First-principles data

| crystal | symmetry | case | method | theoretical smallest direct gap [eV] | experimental value |
|---|---|---|---|---|---|
| YHOSe | P21/m | - | r²SCAN+D3(BJ)-ATM | 3.162 | - |
| SrCaMgP2 | Cmc21 | (110) facet, 8.2 Å slab | rev-vdW-DF2 | 0.848 | - |
| InGa3Al2As6 | C2 | (100) facet, 12.1 Å slab | hybrid DFT (HSE06) | 1.609 | - |
| YTaN2O | Pnma | (100) surface, 5.7 Å film | HISS+SOC | 3.571 | bulk YTaN2O (alloy, Pnma): band gap 2.1 eV (diffuse reflectance) |